Computed values

alpha-PbO2 / r²SCAN / V/N 14 Å^3/atom; vs experiment: volume 13.49 Å³/atom (diffraction)
orthorhombic Tl2MnO3 (thallium manganese oxide) (space group Pnma) / PBE+U / V/N 16 Å^3/atom
orthorhombic Hf2ZrGeS8 (space group Pmm2), under 4.5 GPa / PET-OMAD-S (machine-learned potential) / V/N 19 Å^3/atom
monoclinic Ni8Ge3Si5 (space group Pm) / r²SCAN / V/N 12 Å^3/atom
trigonal Li2F (lithium fluoride) (space group P-3m1) / PET-MAD-S 1.6 (machine-learned potential) / V/N 12 Å^3/atom
monoclinic MgZn4O5 (magnesium zinc oxide) (space group Cm) / r²SCAN / V/N 12 Å^3/atom
tetragonal KNa2AsO4 (space group I-42m) / SevenNet-l3i5 (machine-learned potential) / V/N 16 Å^3/atom
cubic Sr2FeBiO6 (strontium iron bismuth oxide) (space group Fm-3m) / PET-OMat-S (machine-learned potential) (remark: not the ground state) / V/N 14 Å^3/atom
cubic Rb2YCuCl6 (rubidium yttrium copper chloride) (space group Fm-3m) / PET-OMat-S (machine-learned potential) / V/N 28 Å^3/atom
trigonal Fe2PdNi intermetallic (space group P3m1) / EAM (force field) / V/N 13 Å^3/atom
Zr3Al3C5 (space group P63/mmc) / PET-MAD-S 1.6 (machine-learned potential) / V/N 12 Å^3/atom
orthorhombic AgBiO2 (silver bismuth oxide) (space group Pmc2_1), -2% (001) biaxial strain / PET-OMAD-S+D3(BJ) (machine-learned potential) (remark: doubtful: it relaxed to a cell whose proportions differ from the given one's by over 8%) / V/N 14 Å^3/atom
moissanite-6H (SiC), pressure 12 GPa, P63mc form 2 before optimization / non-SCC DFTB (tight binding) / V/N 10 Å^3/atom; vs experiment: SiC (6-layer polytype, P63mc) at ambient pressure: volume 10.36 Å³/atom (diffraction)
Ge5SiN8 (space group Pm) / GGA-PBEsol / V/N 12 Å^3/atom
rhombohedral ScBi2TiO6 (scandium bismuth titanium oxide) (space group R3), -4.5% (0001) biaxial strain / PET-MAD-S 1.6 (machine-learned potential) / V/N 12 Å^3/atom
ScAlO3 (space group R3c), at 2 GPa / MACE-MPA-0 (machine-learned potential) / V/N 10 Å^3/atom; vs experiment: ScAlO3 (Pnma) at ambient pressure: volume 9.30 Å³/atom (diffraction)
trigonal YLuO3 (yttrium lutetium oxide) (space group P3m1), +1.2% (0001) biaxial strain / GGA-PBE / V/N 13 Å^3/atom
rhombohedral Cs4BiTaCl12 (cesium bismuth tantalum chloride) (space group R-3m) / MACE-MPA-0 (machine-learned potential) (remark: doubtful: it relaxed to a cell whose proportions differ from the given one's by over 8%) / V/N 41 Å^3/atom
karrooite (MgTi2O5), +2% (001) biaxial strain / PET-MAD-S 1.6 (machine-learned potential) / V/N 12 Å^3/atom; vs experiment: unstrained MgTi2O5 (Cmcm): volume 11.37 Å³/atom (diffraction)
tetragonal BaCaHf2O6 (barium calcium hafnium oxide) (space group P4/mmm) / GGA-PBE / V/N 14 Å^3/atom
orthorhombic Cu3CSe (space group Amm2), under uniaxial strain of -1.6% in the [010] direction / PET-MAD-S 1.6 (machine-learned potential) / V/N 13 Å^3/atom
tetragonal K2SnCl6 / GGA-PBE / V/N 30 Å^3/atom; vs experiment: volume 27.61 Å³/atom (diffraction)
tetragonal Sn3GeO8 (space group I-42m), +2.4% (001) biaxial strain / GGA-PBEsol / V/N 11 Å^3/atom
triclinic CuMnO2 (copper manganese oxide) (space group P-1) / GGA-PBEsol / V/N 11 Å^3/atom; vs experiment: CuMnO2 (C2/m): volume 11.38 Å³/atom (diffraction)
layered LiCoO2 (space group R-3m) / r²SCAN / V/N 8 Å^3/atom; vs experiment: volume 8.04 Å³/atom (298 K, diffraction)
tetragonal ScGaN2 (scandium gallium nitride) (space group P4/mmm) / GGA-PBEsol / V/N 10 Å^3/atom
PdAgCuIn (space group P3m1) / GGA-PBEsol / V/N 16 Å^3/atom
orthorhombic HfSi2O6 (space group C222), under 12 GPa / GGA-PBE / V/N 15 Å^3/atom
cubic LiOsSi2O6 (space group Fm-3m) / r²SCAN / V/N 11 Å^3/atom
cubic PbNi3Ti4O12 (lead nickel titanium oxide) (space group Im-3) / PBE+U / V/N 11 Å^3/atom
AlCu (space group Pm-3m), at 4 GPa / GGA-PBE / V/N 13 Å^3/atom; vs experiment: AlCu (C2/m) at ambient pressure: volume 14.03 Å³/atom (diffraction)
orthorhombic GeSi2O6 (space group C222), +1.2% (001) biaxial strain / GGA-PBE / V/N 15 Å^3/atom